rhombohedral platinum telluride (Pt2Te3) in R-3m was studied in r²SCAN+rVV10, where its volume per atom equals 24.1 Å3/atom. In the lab, Pt2Te3 (R-3m) shows a volume of 23.54 Å³/atom (diffraction). Within the study of adsorption in HSE06 (starting from r²SCAN's structures), the (001) face of tetragonal barium molybdenum oxide (Ba2MoO4) in I4/mmm is found to have an adsorption energy E_ads of CO calculated with the HSE06 hybrid functional of -0.69 eV. monoclinic calcium zirconium titanium oxide (Ca7Zr4TiO16) in Cm was studied in r2SCAN meta-GGA, where its volume per atom equals 13.0 Å3/atom. Within r²SCAN+rVV10, D019 AlTi3 is found to have an enthalpy of formation of -0.29 eV/atom. In experiments on it, the formation enthalpy is -100.4 kJ/mol, or -0.2602 eV/atom (300 K). triclinic NaO7RbS2 in P-1 was studied in r2SCAN meta-GGA, where its position of the hole polaron level relative to the valence band edge equals 2.82 eV and its STH binding energy equals 1.247 eV. Within r2SCAN meta-GGA, tetragonal Ta-Ru-Pt compound TaRu2Pt in P4/mmm is found to have a ρ of 16.27 g/cm^3, a decomposition energy (negative if stable) of -12 meV atom⁻¹, a cohesive energy of 7.06 eV/atom and a total density of states (TDOS) at EF of 0.70 per eV per atom. Within r2SCAN meta-GGA, tetragonal Ga-Al compound GaAl8 in I4/mmm is found to have a volume per atom of 16.0 Å3/atom. Within r2SCAN meta-GGA, wurtzite GaN is found to have a volume per atom of 11.4 Å3/atom. When it is measured, the volume is 11.52 Å³/atom (diffraction). 2H β-GaSe was studied in r²SCAN+rVV10, where its volume per atom equals 24.6 Å3/atom. Experiment gives it a volume of 24.24 Å³/atom (diffraction). Ni on the Al site in wurtzite AlN in P63mc was studied in the study of a defect (r²SCAN, against HSE06's band edges), where its E_form (mid-gap Fermi level, growth conditions favoring the defect) equals 2.73 eV. The (0001) face of rhombohedral Mn-Co-Al compound MnCo2Al4 in R-3m was studied in r2SCAN meta-GGA, where its surface energy per unit area equals 1.92 J m⁻². Within a hydrogen-like model (on r²SCAN's band mass), B on Si's site in monoclinic Cu2SiS3 in Cc (remark: a hydrogen-like estimate) is found to have an acceptor ionization energy ΔEA from the valence band edge of 0.13 eV and a depth of the defect's deepest level from the nearer band edge of 0.13 eV.